Simulation summary

compound, symmetry, case, theory, remark, result, measured
AlAsInP, Pmm2, -, GGA-PBE, -, volume 25.1 Å³ per atom, -
PtS₂Se₂V, Pm, -, GGA-PBE, -, calculated band gap 0.00 eV, -
SnSi5Ge6, P3m1, +1.5% biaxial strain in the (0001) plane, PET-OMat-S (machine-learned potential), -, "energy relative to the unstrained cell 4.885 meV/atom; mean in-plane stress, positive in tension 2.188 GPa", -
GeO₄Si, F4̄3m, -, GGA-PBEsol, -, static dielectric constant 4.3, -
In4AlSb5, R3m, -, SevenNet-l3i5 (machine-learned potential), -, shear modulus (Hill average) 13.06 GPa; Young's modulus (Hill average) 35.18 GPa; elastic constant C11 58.52 GPa; elastic constant C12 30.27 GPa; elastic constant C13 26.97 GPa; elastic constant C33 59.82 GPa, -
cubic caesium silver indium bromide, -, -, GGA-PBE, -, lattice constant a 11.21 Å; density 4.561 g/cm³; mean distance to the nearest neighbour 2.996 Å, "a = 11 Å (cubic double perovskite, powder, XRD)"
Ga₂SeTe, P6̄m2, -, PET-MAD-S 1.6+D3(BJ) (machine-learned potential), -, formation energy -0.54 eV per atom, -
Ca2MgH4P2O10, P-1, -2% biaxial strain in the (001) plane, GGA-PBEsol, doubtful, hole mass (harmonic mean over directions) 2.774 m_e, -
MoN₃TaW, R3, ε_biax = +3% in the (0001) plane, r²SCAN, -, "energy relative to the unstrained cell 37.71 meV/atom; mean in-plane stress, positive in tension 18.61 GPa", -
MoN₂W, P3̄m1, ε_biax = -1% in the (0001) plane, GGA-PBE, -, volume 10.0 Å³ per atom, -
columbium (Nb), -, -, EAM (force field), -, volume 18.1 Å³ per atom, volume = 18.56 Å³/atom (diffraction)
GaInP₂, Cm, uniaxially strained by +0.75% along [100], r2SCAN+D4, -, electron effective mass 0.10 electron masses, "GaInP2 (alloy, F-43m): electron mass = 0.092 m_e (film, optically detected cyclotron resonance)"
Li₅Sn₇, I4mm, in the Ir₅Sn₇ lattice, GGA-PBE, -, calculated band gap 0.00 eV, -
GeI₄Sn, -, "two-dimensional crystal, -0.75% equibiaxial in-plane strain", GGA-PBE, -, electron affinity 3.89 eV, -
aluminum orthoniobate (AlNbO₄), Cmmm, ε_biax = +2.4% in the (010) plane, GGA-PBE, -, "energy relative to the unstrained cell 18.76 meV/atom; mean in-plane stress, positive in tension 11.63 GPa", -
HfZrI8, P2, -, PBE+D3(BJ), -, volume 39.8 Å³ per atom, -
Ru₁₁Ta, R32, -, GGA-PBEsol, -, density of states within about 0.4 eV of the Fermi level 0.938 states/eV per atom, -
HgO₃Si, C2/m, under an applied pressure of 6 GPa, GGA-PBE, -, volume 11.5 Å³ per atom, -
In, Fm-3m, -, GGA-PBEsol, doubtful, mean Fermi velocity 14.33 10⁵ m/s, -
Al₇InN₈, P3m1, "(101̄0)-plane biaxial strain: +2%, cell clamped out of plane", GGA-PBEsol, doubtful, energy relative to the unstrained cell 11.78 meV/atom, -
AlB₃N₄, P6̄m2, under an applied pressure of 2 GPa, r²SCAN, -, density of states within about 0.4 eV of the Fermi level 0.131 states/eV per atom, -
zinc blende beryllium selenide, -, -, GGA-PBEsol, -, calculated band gap 2.46 eV, band gap = 4.2 eV
AlGaN₃Y, Imm2, -, GGA-PBE, -, formation energy -0.80 eV per atom, -
Al₅Cu₄Pt, C2/m, -, LDA, -, density of states within about 0.2 eV of the Fermi level 0.236 states/eV per atom, -